Crystal, Symmetry, System, Theory, Remark, Result, expt.
Fe2Co2PtNi3, Pmm2, -, r²SCAN, -, lattice constant a 3.608 Å; lattice constant b 3.620 Å; lattice constant c 7.104 Å, -
Au3CuMg4, #166, -, r²SCAN, -, lattice constant a 4.571 Å; lattice constant c 22.50 Å, -
Cd5MgSe6, #146, -, r²SCAN, -, lattice constant a 7.481 Å; lattice constant c 21.13 Å, -
NpAs, Fm-3m, "P substituting for As, 1 in 16", PBEsol, -, lattice constant a 5.709 Å; mean distance from the doped site to its 6 nearest neighbours 2.808 Å; change in volume per atom -0.605 %, -
As5B3Ga3N, #3, -, r²SCAN, -, lattice constant a 5.007 Å; lattice constant b 5.197 Å; lattice constant c 7.770 Å, -
AsBiMg2O6, #63, "P(O) (3-fold site), 8.33% P", r²SCAN, -, lattice constant a 8.186 Å; lattice constant b 12.76 Å; lattice constant c 5.483 Å; mean distance from the doped site to its nearest neighbour 2.167 Å; change in volume per atom 8.820 %, -
Co3Ir2Pt, #123, -, PBEsol, -, lattice constant a 2.630 Å; lattice constant c 10.74 Å; density 16.90 g/cm³; mean distance to the nearest neighbour 2.568 Å; mean distance from Co to its 12 nearest neighbours 2.598 Å, -
As2CaCo2, #129, -, PBEsol, -, lattice constant a 4.052 Å; lattice constant c 9.347 Å; density 6.659 g/cm³; mean distance to the nearest neighbour 2.480 Å; shortest distance between two atoms 2.315 Å, -
Au3In4, #220, -, r²SCAN, -, lattice constant a 8.467 Å, -
ε-tantalum mononitride, #189, "Ir(Ta) (6-fold site), 1 in 18", r²SCAN, -, lattice constant a 5.222 Å; lattice constant c 2.909 Å; change in volume per atom 0.788 %, -
scheelite-type praseodymium(III) arsenate, -, -, PBEsol, -, lattice constant a 5.121 Å; lattice constant c 11.46 Å; density 6.182 g/cm³; mean distance to the nearest neighbour 1.830 Å; shortest distance between two atoms 1.710 Å, a = 5.126 Å (X-ray diffraction)
GaLaNPd, #129, -, r²SCAN, -, lattice constant a 3.931 Å; lattice constant c 9.101 Å, -
B4Ti3, #71, "Br(B) (3-fold site), 12.5% Br", r²SCAN, -, lattice constant a 3.142 Å; lattice constant b 3.350 Å; lattice constant c 14.25 Å; mean distance from the doped site to its 3 nearest neighbours 2.275 Å; change in volume per atom 10.70 %, -
K3Ni2F7, I4/mmm, "O substituting for F (site 3 of 3), 1 in 14", r²SCAN, not the ground state, lattice constant a 3.982 Å; lattice constant c 21.12 Å; mean distance from the doped site to its 2 nearest neighbours 1.876 Å; change in volume per atom -0.761 %, -
BiGaO3, #54, "As(Ga), 12.5% As", r²SCAN, -, lattice constant a 5.425 Å; lattice constant b 5.304 Å; lattice constant c 9.701 Å; mean distance from the doped site to its 4 nearest neighbours 1.944 Å; change in volume per atom -0.197 %, -
L12 MnNi3, #221, "Mg(Mn), 25% Mg", PBEsol, -, lattice constant a 3.524 Å; mean distance from the doped site to its 12 nearest neighbours 2.523 Å; change in volume per atom 1.727 %, -